Simulation summary

Calculations on Sc₃C₂ (R3̄m) with PET-OMat-S (machine-learned potential) yield an energy relative to the P-3m1 structure of 13.19 meV/atom.
Calculations on NaBiSeTe (R3m) with PET-MAD-S 1.6+D3(BJ) (machine-learned potential) yield an elastic constant C44 of 21.93 GPa, a Poisson's ratio (Hill average) of 0.249, a longitudinal speed of sound in a polycrystal of 3.142 km/s, a transverse speed of sound in a polycrystal of 1.816 km/s and an elastic Debye temperature of 194.9 K.
With PET-OMat-S (machine-learned potential), we obtain for PdNi₂AgSn₂ (Cmmm) (+1.6% biaxial strain parallel to (100)) a lowest optical phonon at the zone centre (negative if imaginary) of 30.52 cm⁻¹.
With DFT (PBEsol), we obtain for In3BP4 (R3m) a formation energy of 0.05 eV/atom.
With DFT-LDA, we obtain for MgGa2GeN4 (I-42m) a volume of 11.3 Å³/atom.
With DFT-LDA, we obtain for Ag₂ZnSiS₂TeSe (Cm) a volume of 22.4 Å³/atom.
With HSE06 hybrid DFT, we obtain for Cd4MnSeTe4 (R3m) (remark: not the ground state) a theoretical band gap of 1.08 eV.
With PBEsol+D3(BJ), we obtain for CaCd₃Al (I4mm) (P = 2 GPa) a density of states within about 0.2 eV of the Fermi level of 0.464 states/eV per atom.
With HSE06 hybrid DFT, we obtain for LiAgZnIn (F4̄3m) (cell parameters taken from PdAgZnIn) a theoretical band gap of 0.00 eV.
With mBEEF, we obtain for In₄Al₂NSb₂As₃ (Pm) (remark: doubtful: it includes the strain energy of another functional's geometry) a formation energy of -0.18 eV/atom.
Calculations on SrBaNI (P6̄m2) with DFT (PBEsol) yield an elastic constant C33 of 83.94 GPa, an elastic constant C44 of 22.53 GPa, a Poisson's ratio (Hill average) of 0.278, a longitudinal speed of sound in a polycrystal of 3.693 km/s, a transverse speed of sound in a polycrystal of 2.047 km/s and an elastic Debye temperature of 222.9 K.
With DFT (PBEsol), we obtain for Mg2NiN2 (C2/m) a volume of 11.7 Å³/atom.
With M06-SX, we obtain for TaCu₂Al₃ (P4/mmm) a density of states within about 0.2 eV of the Fermi level of 0.218 states/eV per atom.
With DFT (PBEsol), we obtain for FeCd2Ag (P4/mmm) a longitudinal speed of sound in a polycrystal of 3.893 km/s, a transverse speed of sound in a polycrystal of 1.790 km/s and an elastic Debye temperature of 235.3 K.
With PET-MAD-S 1.6 (machine-learned potential), we obtain for Mg3Cu3Ge (R-3m) a shear modulus (Hill average) of 34.97 GPa, a Young's modulus (Hill average) of 90.23 GPa, an elastic constant C11 of 129.6 GPa, an elastic constant C12 of 54.97 GPa, an elastic constant C13 of 34.50 GPa and an elastic constant C33 of 138.2 GPa.
Calculations on ScZr2N3 (P-3m1) with vdW-DF-cx+U+SOC yield a density of states within about 0.2 eV of the Fermi level of 0.264 states/eV per atom.
Experiment gives SnS (Pnma) a band gap of 1.15 eV (orthorhombic layered, 80 K, optical absorption). Calculations on α-stannous sulfide (Pnma) with GW (G0W0 from r2SCAN) yield a theoretical band gap of 1.44 eV.
With PET-MAD-S 1.6 (machine-learned potential), we obtain for CaIn₂SiGe (C2/m) a bulk modulus of 51 GPa.
Calculations on Mg2CoZn2Hg (C2/m) (on the lattice of Mg2CoZn2Cu) with HSE06 hybrid DFT yield a density of states within about 0.2 eV of the Fermi level of 0.354 states/eV per atom.
With rev-vdW-DF2, we obtain for VZrCrRu (P4mm) (on the lattice of TaZrCrRu) a theoretical band gap of 0.00 eV.
With r2SCAN meta-GGA, we obtain for AgPF₄ (P4/mmm) a volume of 12.5 Å³/atom.
Calculations on P₄O₂S₂TeSe (Cm) with DD-r2SCANH yield a theoretical band gap of 1.32 eV.
With DFT (PBEsol), we obtain for Cu₂SnSb (R3̄m) (cell parameters taken from Au₂SnSb) a density of states within about 0.2 eV of the Fermi level of 0.496 states/eV per atom, a mean Fermi velocity of 8.387 10⁵ m/s, a Drude plasma energy (mean over directions) of 7.150 eV, a Drude plasma energy (in the basal plane) of 7.696 eV, a Drude plasma energy (along c) of 5.909 eV and a resistivity times mean free path, ρλ (mean over directions) of 9.442 10⁻¹⁶ Ω m².
Calculations on FeSi2 (Fm-3m) (-1% biaxial strain in the (111) plane) with MACE-MPA-0 (machine-learned potential) yield an energy relative to the unstrained cell of 1.579 meV/atom and a mean in-plane stress, positive in tension of -1.891 GPa.